First-principles data

trigonal ordered Ge0.625Si0.375 (space group P3m1), (0001) biaxial strain, ε = +1% | GFN1-xTB (tight binding) | volume: 23.8 Å³ per atom
trigonal FeMo2 (space group P-3m1), P-3m1 ordering, 67% unlike pairs | DFT (PBEsol) | volume: 13.9 Å³ per atom
Ca2ScSbO6 (space group I4/m) | DFT (PBEsol) | volume: 12.3 Å³ per atom
hexagonal ScMn6Sn3Si3 (space group P-6m2) | DFT (PBEsol) | volume: 14.7 Å³ per atom
tetragonal ordered Cd0.5Hg0.5Se (space group P-4m2), pressure: 4 GPa | DFT (PBEsol) | volume: 27.2 Å³ per atom
trigonal GeSi5 (space group P3m1), pressure: 3 GPa | PET-OMAD-S (machine-learned potential) | volume: 19.7 Å³ per atom
TaNbO4 (space group Pmmm), +1.2% uniaxial strain along [010] | SevenNet-0 (machine-learned potential) | volume: 12.2 Å³ per atom
fluorite-type NiSi2 | CHGNet 0.3.0 (machine-learned potential) | volume: 13.1 Å³ per atom; vs measured: volume 13.17 Å³/atom (diffraction)